In experiments on Co1 Pd1 (alloy, Fm-3m), the ordered moment is 2 μB (for Co, neutron diffuse scattering). With GGA-PBEsol, we obtain for Co1 Pd1 (space group P3m1) a largest single-site spin moment (m_max) of 1.991 μB.
With HSE06 hybrid DFT, we obtain for the (001) surface plane of F6 Fe1 La1 (space group Fm-3m) (slab thickness = 4.3 Å) a largest single-site spin moment (m_max) of 4.146 μB.